Calculated properties

PET-OMat, harmonic, on a structure that the potential relaxed and DFT didn't run on diamond cubic Si (remark: without LO-TO splitting) finished: highest zone-center phonon = 506 cm-1 [expt.: highest zone-centre phonon = 520 cm⁻¹ (Raman scattering)]
BLYP run on zircon-type LuVO₄ (space group I4₁/amd, no. 141) (remark: without LO-TO splitting) finished: highest zone-center phonon = 864 cm-1 [expt.: highest zone-centre phonon = 899 cm⁻¹ (Raman)]
rev-vdW-DF2 run on Ca3Fe2Si3O12 (space group Ia-3d) finished: spin moment of Fe = 3.83 μB
HSEsol run on K2AgVS4 (space group Fddd) finished: formation energy = -1.05 eV/atom
HSEsol run on sanmartinite (ZnWO₄) finished: volume = 10.7 Å³/atom [expt.: volume = 11.03 Å³/atom (diffraction)]
PET-MAD (a learned potential that was trained on r²SCAN), at its own relaxed structure and not DFT's run on B2 ScAg (space group Pm-3m, no. 221) finished: volume = 20.0 Å³/atom [expt.: volume = 19.86 Å³/atom (diffraction)]
RPBE run on Ba₃V₄O₁₃ (space group C2/c, no. 15) (remark: it relaxed far from the starting structure) finished: formation energy = -2.66 eV/atom
B3LYP run on Ta₄AlC₃ MAX phase finished: volume = 12.9 Å³/atom [expt.: volume = 12.64 Å³/atom (293 K, diffraction)]